DFT results

Q: What does DFT (PBEsol) give for Au substituting for Mg in post-perovskite MgGeO3 (space group Cmcm) (1 in 6)?
A: The calculated largest energy gap near the Fermi level is 0.474 eV and the calculated ε(lowest unoccupied) − ε(highest occupied) is 0.474 eV.
In experiments on undoped MgGeO3 (Pbca), the optical gap is 5.68 eV (polycrystal, 295 K, diffuse reflectance).

Q: What does r2SCAN meta-GGA give for B2 PdCu (space group Pm-3m) (remark: doubtful: the average over energy may be far from the value at the Fermi level itself, and can even change the other way)?
A: The density of states within about 0.4 eV of the Fermi energy is 1.042 states/eV per atom.

Q: What does r2SCAN+SOC give for the As_Ge defect (next to 4 Ir and 2 Pt) in monoclinic Ir3PtGe4 (space group Pm, #6) (1 in 16) (remark: doubtful: it includes the strain energy of another functional's geometry)?
A: The energy of substitution is 0.10 eV.

Q: What does DFT (PBEsol) give for monoclinic CdHgSSe (space group Cm, #8)?
A: The ΔEf is -0.37 eV atom⁻¹.